r2SCAN+rVV10 predicts that MgY2SiO6 [R-3] has an average volume per atom of 10.2 Å^3/atom.

LDA (VWN) predicts that ZrAgSi [P-6m2] has a DOS within ~0.2 eV of E_F of 0.527 states/eV per atom and a mean magnitude of the group velocity on the Fermi surface of 2.785 10⁵ m/s.

LDA gives CdSnS2 [Amm2] an average volume per atom of 21.3 Å^3/atom.

r2SCAN gives Rh2CdIn3 [Fmmm] an average volume per atom of 21.0 Å^3/atom.

BLYP+D3 predicts that silicon phosphide [R-3m] (-1% biaxial strain in the (0001) plane) has a calculated band gap of 0.82 eV. Experimentally, unstrained SiP (Cmc21) has a band gap of 1.71 eV.

HSE06+D3(BJ) gives In3GaSe4 [R3m] (-1.6% uniaxial strain along [11-20]) a calculated band gap of 1.23 eV.

PET-MAD-S 1.6 (machine-learned potential) gives SnSi4Ge2C [Pm] a compression modulus of 83 GPa.

r2SCAN predicts that MgScCu2 [Fm-3m] (-2% biaxial strain in the (111) plane) has an average volume per atom of 15.6 Å^3/atom.